Compound, Space group, experiment, Functional, Remark, Result
titanium vanadium rhodium arsenide (Ti2VRh3As3), #44, -, r2SCAN, the magnetic order is undecided, largest atomic magnetic moment 1.21 Bohr magnetons; saturation magnetization 0.08 T; magnitude of the spin polarisation of the Fermi-level density of states 100 %; magnetic energy difference ΔE = E_other − EFM (lowest-energy other order) 1 meV per magnetic atom
USeS, #129, "USeS (Pnma): saturation moment per atom = 0.3633 μB (2 K, SQUID magnetometry)", r2SCAN, -, largest atomic magnetic moment 1.91 Bohr magnetons; saturation magnetization 0.00 T; magnetic energy difference ΔE = E_other − EFM (lowest-energy other order) -3 meV per magnetic atom
intermetallic Np2Ru2Sn, #127, -, r2SCAN, -, largest atomic magnetic moment 3.22 Bohr magnetons; saturation magnetization 0.70 T; magnitude of the spin polarisation of the Fermi-level density of states 38 %; magnetic energy difference ΔE = E_other − EFM (lowest-energy other order) 21 meV per magnetic atom
MnFeIr2, P4/mmm, -, r2SCAN, -, largest atomic magnetic moment 3.59 Bohr magnetons; saturation magnetization 0.00 T; magnitude of the spin polarisation of the Fermi-level density of states 0.0 %; magnetic energy difference ΔE = E_other − EFM (lowest-energy other order) -67 meV per magnetic atom
sodium aluminum vanadium oxide (NaAlVO4), #36, -, PBEsol, -, largest atomic magnetic moment 0.50 Bohr magnetons; saturation magnetization 0.00 T; magnetic energy difference ΔE = E_other − EFM (lowest-energy other order) -85 meV per magnetic atom
iron molybdenum oxide (FeMoO4), #109, -, r2SCAN, -, largest atomic magnetic moment 3.62 Bohr magnetons; saturation magnetization 0.00 T; magnitude of the spin polarisation of the Fermi-level density of states 0.0 %; magnetic energy difference ΔE = E_other − EFM (lowest-energy other order) -17 meV per magnetic atom
RbRuO3, R-3, -, r2SCAN, -, largest atomic magnetic moment 1.60 Bohr magnetons; saturation magnetization 0.44 T
Th6Mn23-type Hf6Co23, -, saturation moment per atom = 0.523 μB (Th6Mn23 type), r2SCAN, the magnetic order is undecided, largest atomic magnetic moment 2.15 Bohr magnetons; saturation magnetization 1.05 T; magnitude of the spin polarisation of the Fermi-level density of states 29 %
BaNiS2, P4/nmm, -, r2SCAN, -, largest atomic magnetic moment 1.09 Bohr magnetons; saturation magnetization 0.00 T; magnetic energy difference ΔE = E_other − EFM (lowest-energy other order) -48 meV per magnetic atom
calcium manganese aluminum oxide (Ca2MnAlO5), #62, -, r2SCAN+U, the magnetic order is undecided, largest atomic magnetic moment 3.35 Bohr magnetons; saturation magnetization 0.43 T; magnitude of the spin polarisation of the Fermi-level density of states 100 %; magnetic energy difference ΔE = E_other − EFM (lowest-energy other order) 1 meV per magnetic atom
lanthanum nickel selenide (La5NiSe4), #166, -, r2SCAN+rVV10, -, largest atomic magnetic moment 0.24 Bohr magnetons; saturation magnetization 0.04 T; magnitude of the spin polarisation of the Fermi-level density of states 5 %; magnetic energy difference ΔE = E_other − EFM (lowest-energy other order) 1 meV per magnetic atom
rhodium vanadium oxide (RhVO4), #65, -, r2SCAN, -, largest atomic magnetic moment 0.39 Bohr magnetons; saturation magnetization 0.04 T; magnitude of the spin polarisation of the Fermi-level density of states 56 %; magnetic energy difference ΔE = E_other − EFM (lowest-energy other order) 6 meV per magnetic atom